DFT results

ordered W0.75Mo0.25Se2 (#25), -1.5% uniaxial strain along [010] by optB88-vdW → calculated band gap 0.74 eV
calcite-type ScBO3 (R-3c) by HSE06 → calculated band gap 6.31 eV
PdFe3 (#221) by PBE (remark: not the ground state) → N(E) within ~0.2 eV of EF 1.486 states/eV per atom, mean Fermi velocity ⟨vF⟩ 2.724 10⁵ m/s, DOS spin polarization near EF 13.31 %, maximum local spin moment 2.196 Bohr magnetons
Au3AgS2 (#12) by HSE06@PBE → calculated band gap 0.93 eV
ordered W0.5Mo0.5O3 (#38) by PBE (remark: doubtful) → static k value 118.4
GaSe, freestanding sheet by r2SCAN → CBM depth below vacuum 3.59 eV
Sn3PbO4, freestanding sheet by PBEsol → calculated band gap 2.52 eV
spinel Cr2ZnS4 by PBEsol → volume per atom 17.2 Å³/atom [experiment: volume 17.78 Å³/atom (diffraction)]
ordered In0.5Ga1.5O3 (#8) by WC (remark: doubtful: it includes the strain energy of another functional's geometry) → E_form -1.71 eV/atom
Ti2PbSrO6 (#123) by r2SCAN (remark: doubtful) → CBM effective mass 0.67 mₑ
AlGaNSb (#25) by PBE → E_form -0.13 eV/atom
ordered W0.5Mo0.5Se2 (#187), +2% biaxial strain in the (0001) plane by GW (G0W0@PBE) (remark: doubtful: the step to a band edge, which was taken from another method's bands, may not hold here) → calculated band gap 0.86 eV [experiment: W0.5Mo0.5Se2 (monolayer, P63/mmc): optical gap 1.57 eV (monolayer, 300 K, photoluminescence)]
In2Ga3AlN6 (P3m1) by SevenNet-0 (machine-learned potential) → volume per atom 12.9 Å³/atom
ordered Cd0.8Zn0.2S0.6Se0.4 (#160), +1.6% biaxial strain in the (0001) plane by MACE-MPA-0 (machine-learned potential) → strain energy 3.385 meV/atom, average of the two in-plane principal stresses (tension taken as positive) 1.258 GPa
ordered MoS1.75Se0.25 (#6) by PBE+D3(BJ) → volume per atom 17.6 Å³/atom
Ta2NbTi2C5 (#160), -0.5% biaxial strain in the (10-10) plane by MACE-MPA-0 (machine-learned potential) → strain energy 1.089 meV/atom, average of the two in-plane principal stresses (tension taken as positive) -3.247 GPa
CdZn4Se5 (I-4m2), -2% biaxial strain in the (100) plane by PET-OMAD-S (machine-learned potential) → volume per atom 22.9 Å³/atom
monoclinic Na2CO3, +1.2% biaxial strain in the (001) plane by PBE → a-axis length 9.066 angstrom, unit cell dimension b 5.404 angstrom, lattice parameter c 6.078 angstrom, density ρ 2.420 g cm⁻³, ⟨dNN⟩ 1.694 angstrom, min. Na–1NN distance 2.344 angstrom [experiment: Na2CO3 (C2/m): a = 8.905, b = 5.237, c = 6.045 Å (on the paper's own axes); unstrained Na2CO3 (C2/m): density 2.533 g/cm³]
ordered W0.5Mo0.5SSe (#187), -4.5% biaxial strain in the (0001) plane, other dimensions held by PBE → calculated Eg^dir 1.246 eV [experiment: W0.5Mo0.5SSe (alloy, P63/mmc): optical gap 1.74 eV (nanostructure, UV-Vis absorbance)]
ZrPtNi2Si4 (Pm) by WC (remark: doubtful: it includes the strain energy of another functional's geometry) → E_form -0.52 eV/atom
Ga5AlN6 (Cm) by HSE06@PBE → calculated Eg^dir 3.573 eV
ordered Hf0.8Ti0.2C (#71), +1.6% biaxial strain in the (100) plane by LDA → N(E) within ~0.2 eV of EF 0.152 states/eV per atom
TaLiO3 (#127) by PBE → density ρ 6.742 g cm⁻³, ⟨dNN⟩ 2.068 angstrom, a-axis length 5.427 angstrom, lattice parameter c 3.945 angstrom, avg. NN distance at the Li site (12 neighbors) 2.758 angstrom [experiment: TaLiO3 (trigonal, R3c): density 7.45 g/cm³ (single crystal, 298 K)]
C15 Laves phase V2Ta by PBE → N(E) within ~0.2 eV of EF 1.349 states/eV per atom, modulus of rigidity (Hill average) 38.00 GPa, Hill-averaged Young's modulus 107.1 GPa, elastic tensor component C11 257.9 GPa, elastic tensor component C12 166.3 GPa, elastic tensor component C44 33.53 GPa [experiment: shear modulus 47.8 GPa (10 K, resonant ultrasound spectroscopy); V2Ta (alloy, Im-3m): Young's modulus 143.8 GPa (295 K, resonant ultrasound spectroscopy)]
MoNbS2Se2 (#6) by PBE+D3(BJ) → density ρ 5.963 g cm⁻³, ⟨dNN⟩ 2.462 angstrom, a-axis length 5.693 angstrom, unit cell dimension b 3.286 angstrom, lattice parameter c 12.23 angstrom, conventional unit-cell parameter β 90.50 degrees
AuCu2Sn3 (Cm), -0.75% biaxial strain in the (001) plane by r2SCAN → N(E) within ~0.4 eV of EF 0.341 states/eV per atom, strain energy 0.909 meV/atom, average of the two in-plane principal stresses (tension taken as positive) -0.943 GPa
Fe2CoNi (P4mm), +1.5% uniaxial strain along [100] by EAM (force field) → strain energy 0.858 meV/atom, uniaxial stress (+ tensile, − compressive) 1.484 GPa
beta-pyrochlore Os2CsO6, at 9 GPa by MACE-MPA-0 (machine-learned potential) → volume per atom 14.1 Å³/atom
ordered ZrGe0.5Si0.5O4 (#82) by PBEsol → E_form -2.95 eV/atom
ordered InP0.5As0.5 (#156) by SevenNet-l3i5 (machine-learned potential) → volume per atom 28.0 Å³/atom
Pt6NiGe (#123) by PBE (remark: doubtful: it includes the strain energy of another functional's geometry) → E_form -0.09 eV/atom
ReMo3S8 (#25), +1% uniaxial strain along [010] by PBE+D3(BJ) → volume per atom 17.3 Å³/atom